DFT results

1. RuBi2 (space group Pnnm): PET-MAD-S 1.6 (machine-learned potential) E_form 0.1 eV per atom
2. Hf2MoNbO8 (space group Amm2): PBEsol calculated E_gap 0.0 eV
3. Ta₂TiVC₄ (space group No. 12), +2.4% strain applied along the [010] axis: optB86b-vdW density of electronic states g(E) within roughly 0.2 eV on either side of the Fermi level 0.425 states/eV per atom
4. PI3 (space group R-3): GLLB-SC calculated E_gap 3.1 eV
5. Nd₂NiB₁₀ (space group No. 55): PBE E_form -0.5 eV per atom
6. ZrBr4 (space group P2/c), -3% biaxial strain in the (001) plane: optB86b-vdW (remark: doubtful) hole effective mass mh* harmonically averaged over directions 1.229 mₑ
7. K₄CuCrS₄ (space group No. 23): PBEsol unit cell dimension a 5.995 Å, cell parameter along the b axis 6.575 Å, c lattice constant 12.65 Å, density ρ 2.666 g/cm^3, mean distance to the closest neighbouring atom 2.643 Å, distance from sulfur to the closest atom in its first coordination shell 2.282 Å
8. alpha-gallium(III) oxide (space group No. 167), -0.5% biaxial strain parallel to (0001): HSE06@PBE calculated E_gap 4.1 eV [experiment: unstrained Ga2O3 (α, corundum, R-3c): band gap 5.1 eV]
9. TaNb₃As₂P₂ (space group No. 25), -2.4% biaxial strain parallel to (001): PBEsol (remark: doubtful) density of electronic states g(E) within roughly 0.2 eV on either side of the Fermi level 0.139 states/eV per atom
10. KLuS₂ (potassium lutetium sulfide) (space group No. 166): PBE0@PBE calculated E_gap 4.0 eV [experiment: optical gap 4.03 eV (at room temperature, by photoluminescence excitation, on Eu-doped single-crystalline platelets)]
11. ScGe₂SbTe₅ (space group No. 156), at a pressure of 1 GPa: rev-vdW-DF2 average volume per atom 29 Å³/atom
12. BaTiO₂S (space group No. 25), -1.6% biaxial strain parallel to (010): MACE-MPA-0+D3(BJ) (machine-learned potential) average volume per atom 17 Å³/atom
13. PdNi₃Ge₄ (space group No. 6), -2.25% strain applied along the [001] axis: PBEsol calculated E_gap 0.0 eV
14. K₂Mg₃Ga₃ (space group No. 160): PBEsol density of electronic states g(E) within roughly 0.2 eV on either side of the Fermi level 0.314 states/eV per atom
15. TlCl (space group Pm-3m): PBEsol effective mass of electrons 0.21 mₑ [experiment: electron mass 0.56 m_e (polaron mass, low temperature, cyclotron resonance)]
16. Zn₄SnSiO₈ (space group No. 216): PBE effective mass of electrons 0.23 mₑ